Simulation summary

NiCs2F5 (space group P4/mmm), -3.6% uniaxial strain along [001] by sX-LDA → calculated band gap 3.38 eV
Ga2AlP2N (space group I-4m2) by HLE17 → orientationally averaged effective hole mass (harmonic average) 0.337 m0
Ga3PO7 (space group R3m) by BLYP → relative permittivity εr (electronic contribution, averaged over directions) 3.320, long-wavelength refractive index n∞ averaged over polarisation directions 1.822, birefringence n∥ − n⊥ relative to the optic axis 0.016
ordered In0.5Ga0.5S0.75Te0.25 (space group P3m1) by MACE-MPA-0+D3(BJ) (machine-learned potential) → lowest zone-center optical phonon frequency (negative if imaginary) 26.55 cm⁻¹
Ga4In2PSb5 (space group P3m1) by GGA-PBEsol → calculated band gap 0.00 eV
zinc-blende Si0.5Ge0.5, +1.2% uniaxial strain along [001] by HSE → density 3.888 g/cc, mean nearest-neighbor separation 2.408 Å, minimum first-shell distance around Ge 2.408 Å, distance from Ge to its farthest first-shell neighbor 2.408 Å, mean ε_trans -0.306 %
ScRbSbH (space group P3m1) by r²SCAN (remark: doubtful) → average electron effective mass 1.85 m0
CuScS2 (space group P3m1) by LDA → calculated direct band gap 1.443 eV; vs lab value: smallest direct gap 2.3 eV (optical absorption)
VNbIn2O8 (space group P2) by r²SCAN → formation enthalpy -2.40 eV atom⁻¹
Al2Mn (space group P4/mmm) by GGA-PBEsol → net magnetic moment μ 0.39 Bohr magnetons per atom
TlPt2Ti2Sb (space group I-42d) by r2SCAN+rVV10 (remark: doubtful: it includes the strain energy of another functional's geometry) → formation enthalpy -0.73 eV atom⁻¹
CoRh2Pt (space group I-4m2), on the lattice of RuRh2Pt by GGA-PBEsol (remark: without LO-TO splitting) → highest Γ-point phonon frequency 208 cm⁻¹
Sn2LiI5 (space group C2), +2% uniaxial strain along [100] by r²SCAN → distance from I to its farthest first-shell neighbor 3.441 Å, mean ε_trans -0.399 %
β-silicon nitride, +3.38% shear strain between [0001] and [1-100] by r²SCAN → static k value 7.7; vs lab value: unstrained Si3N4 (P63/m): static permittivity 7.9 (ceramic, hot-pressed, at 10 GHz)
CuMgRbSe2 (space group P2/c), on the lattice of KMgCuSe2 by GGA-PBEsol → lowest zone-center optical phonon frequency (negative if imaginary) -51.07 cm⁻¹, relative permittivity εr (electronic contribution, averaged over directions) 5.118, long-wavelength refractive index n∞ averaged over polarisation directions 2.262
Zr2N2Te (space group P6_3/mmc), at 10 GPa by WC → DOS within ~0.2 eV of EF 0.095 states/eV per atom
Ta2Se3 (space group P2_1/m), -2.4% biaxial strain in the (100) plane by MACE-MPA-0 (machine-learned potential) → strain energy per atom 11.59 meV/atom, half-trace of the in-plane stress tensor (compression negative) -3.872 GPa
2H-zinc selenide by GGA-PBEsol → a-axis lattice constant 3.975 Å, c lattice constant 6.532 Å, density 5.363 g/cc, mean nearest-neighbor separation 2.438 Å, shortest Zn–X distance (X any atom) 2.438 Å; vs lab value: a = 4, c = 6.54 Å (hexagonal), density 5.26 g/cm³ (wurtzite, 300 K)
YScAlN3 (space group P3m1), +2.4% uniaxial strain along [1-100], other dimensions held by r²SCAN → strain energy per atom 7.009 meV/atom, uniaxial stress (tension positive) 8.336 GPa
Ti2BaN3 (space group Immm) by HSE → calculated band gap 0.00 eV
CaMnCl6 (space group C2) by r2SCAN+rVV10 (remark: doubtful) → orientationally averaged effective hole mass (harmonic average) 2.705 m0
SnVZr (space group P4/nmm) by r²SCAN → formation enthalpy -0.35 eV atom⁻¹
GaZn2LiS4 (space group I-42m), at 10 GPa by r2SCAN0 → calculated band gap 5.10 eV
Cd2MgBeTe4 (space group Cm) by PET-OMAD-S (machine-learned potential) → transverse elastic wave velocity in the polycrystal 1.735 km/s, Debye temperature (elastic) 185.2 K